{"compound": "Al5Mo", "space_group": "P6322, no. 182", "method": "AM05", "computed E_gap [eV]": 0.0}
{"compound": "rhombohedral BiFeO3", "space_group": "R3c", "system": "-2.25% biaxial strain in the (0001) plane", "method": "DFT-PBE", "V/N [A^3/atom]": 12, "measured": "unstrained BiFeO3 (R3c): volume = 12.36 Å³/atom (296 K, diffraction)"}